DFT results

In the lab, C14H10O10 (P-1) shows a volume of 9.08 Å³/atom (100 K, diffraction). With r²SCAN+rVV10, we obtain for C14H10O10 [P-1] a mean atomic volume of 8.7 A^3/atom. Calculations on Ca2Ag4ZnGa3 [P-4m2] with r2SCAN meta-GGA yield a C_abs/V of a small sphere in water (400–700 nm) of 33 μm²/μm³ and a C_abs/V of a small sphere in water (700–1350 nm) of 3.0 μm²/μm³. With r²SCAN+rVV10, we obtain for barium pyroselenite (BaSe2O5) [C2/c, monoclinic] an energy above hull (E_hull) of 50 meV/atom, a cohesive energy of 4.33 eV atom⁻¹ and a density of 4.81 g/cm3. With r²SCAN+U, we obtain for CdMn2O4 [I41/amd] a bulk/shear modulus ratio of 3.39, a longitudinal sound velocity of 5.70 km/s, a v_t of 2.62 km/s, a Debye-averaged speed of sound of 2.95 km/s, a T_D of 384 K and a theoretical minimum κ_L of 1.2 W/m-K.